First-principles data

formula; symmetry; case; lab value; method; remark; result
Rb2TaNbO6; Pmm2; -; -; GW (G0W0 from PBE); -; calculated E_g^dir 3.869 eV
FeMnNi3Pd3; Pmmm, #47; pressure: 4.5 GPa; -; CHGNet 0.3.0 (machine-learned potential); -; volume per atom 13 Å³/atom
GeO6Si2; C222, #21; biaxially strained by -1.2% in the (100) plane; -; PBEsol; -; calculated E_g^dir 4.567 eV
Os2Si2Th; I4/mmm, #139; uniaxial strain ∥ [001]: +3%; -; r2SCAN; -; volume per atom 18 Å³/atom
Ga3P5Sb2; I-4m2, #119; -; -; PBEsol; -; density of states within about 0.2 eV of the Fermi energy 0.168 states/eV per atom
antifluorite GeMg2; -; -; shear modulus = 46.8 GPa (Voigt average from measured stiffnesses), C11 = 117.9 GPa (sound velocities), C12 = 23 GPa (single crystal, 298 K, adiabatic), C44 = 46.5 GPa; PBEsol; -; "Voigt–Reuss–Hill shear modulus 42.99 GPa; E_Hill 101.5 GPa; elastic stiffness c11 112.1 GPa; elastic stiffness c12 23.25 GPa; elastic stiffness c44 42.06 GPa; VRH Poisson's ratio 0.180"
CaCl2Cs2H2; P4/mmm, #123; keeping the Rb2CaH2Cl2 lattice; -; LDA; -; electron band mass 1.19 m0
Bi2InSbTe6; -; two-dimensional (2D) nanosheet; -; PBEsol; doubtful; ionization potential 5.4 eV
Cd5MgS3Se3; P3m1, #156; -; -; PBE+D4; -; directionally averaged hole effective mass (harmonic mean) 0.319 m0
As2GaIn2P; Cm, #8; -; -; LDA; -; "Voigt–Reuss–Hill shear modulus 34.82 GPa; E_Hill 88.92 GPa"
ordered CdSe0.5Te0.5; P-6m2, #187; pressure: 6 GPa; -; PBEsol; -; "density of states within about 0.2 eV of the Fermi energy 0.158 states/eV per atom; Fermi velocity averaged over the Fermi surface 4.290 10⁵ m/s"
GeSiTaTi; Pmmm, #47; biaxially strained by -4.5% in the (001) plane; -; PBEsol; -; volume per atom 15 Å³/atom
InO6Sc3; Pm, #6; -; -; r2SCAN; -; average Sc-site bond length (first coordination sphere) 2.146 Å
diamond (C); -; +4.5% strain along [001], no Poisson relaxation; -; r2SCAN; -; "energy difference ΔE with respect to the unstrained lattice 37.54 meV per atom; uniaxial normal stress (compression negative) 46.96 GPa"
Al2BaO6Ti; R32, #155; -; -; MACE-MPA-0+D3(BJ) (machine-learned potential); -; ΔE_f -2.9 eV per atom
O13Pb3V4; R3m, #160; -; -; PBE+U; -; "a-axis length 7.207 Å; unit cell dimension c 17.92 Å"
pyrochlore O7Ti2Yb2; -; biaxially strained by +1.5% in the (001) plane; unstrained O7Ti2Yb2 (Fd-3m): density = 7310 kg/m³; PBEsol; -; "ρ_calc 7.334 g cm⁻³; mean nearest-neighbor separation 2.013 Å; shortest bond length from Ti to its first coordination sphere 1.952 Å; maximum distance from Ti to its first-shell neighbors 1.961 Å; strain perpendicular to the (001) plane -0.990 %"
As2Ga3P; I-4m2, #119; -; -; PET-OMat-S (machine-learned potential); -; "Voigt–Reuss–Hill shear modulus 40.48 GPa; E_Hill 100.3 GPa; elastic stiffness c11 125.9 GPa; elastic stiffness c12 21.14 GPa; elastic stiffness c13 44.66 GPa; elastic stiffness c33 102.3 GPa"
CrN5W4; I4/m, #87; pressure: 3 GPa; -; PBEsol; -; "density of states within about 0.2 eV of the Fermi energy 0.302 states/eV per atom; largest local magnetic moment (spin contribution) 2.763 Bohr magnetons"
K2O6SbTa; P4/mmm, #123; uniaxial strain ∥ [110]: +3%; -; rSCAN; -; electron band mass 0.25 m0
ordered In0.5Ga0.5P; P3m1, #156; uniaxial strain ∥ [11-20]: +2%; -; PBEsol; -; "a-axis length 3.988 Å; unit cell dimension c 13.15 Å; ρ_calc 4.459 g cm⁻³; mean nearest-neighbor separation 2.422 Å; shortest bond length from P to its first coordination sphere 2.359 Å; maximum distance from P to its first-shell neighbors 2.549 Å"
CuN2Zr; R-3m, #166; -; -; LDA; -; "density of states within about 0.2 eV of the Fermi energy 0.930 states/eV per atom; Fermi velocity averaged over the Fermi surface 2.770 10⁵ m/s; largest local magnetic moment (spin contribution) 0.000 Bohr magnetons"
Ni; Fm-3m, #225; -; volume = 10.94 Å³/atom (diffraction); PBE; -; volume per atom 11 Å³/atom
Mg2CdZnSe4; Pm; +2% uniaxial strain along [100], other dimensions held; -; PBE0@PBE; -; calculated band gap E_g 3.0 eV
AsBi3Ca2Mg4; Cm, #8; -; -; PBE; -; volume per atom 29 Å³/atom
cubic F2Sr; -; -; -; rSCAN; -; calculated E_g^dir 7.681 eV
GaIn2Sb3; Cm, #8; -; -; MACE-MPA-0 (machine-learned potential); -; Debye temperature from elastic constants 200.7 K
HfO4V; P-421m, #113; ferromagnetic (100) planes stacked antiferromagnetically; -; PBEsol; -; "ρ_calc 7.394 g cm⁻³; mean nearest-neighbor separation 1.932 Å"
Ni2O6SbV; R3, #146; -; -; PBE+U; -; largest local magnetic moment (spin contribution) 1.880 Bohr magnetons
TiAlNb5Ru7; Amm2; +3% uniaxial strain along [010]; -; PBE; -; "maximum distance from Nb to its first-shell neighbors 3.347 Å; strain averaged over the two transverse directions -1.004 %"
AlGa2P3; I-4m2, #119; -; -; HSE06@PBE; -; calculated E_g^dir 2.502 eV
HfO7SiY2; Cm, #8; -; -; PBE; doubtful; directionally averaged hole effective mass (harmonic mean) 4.326 m0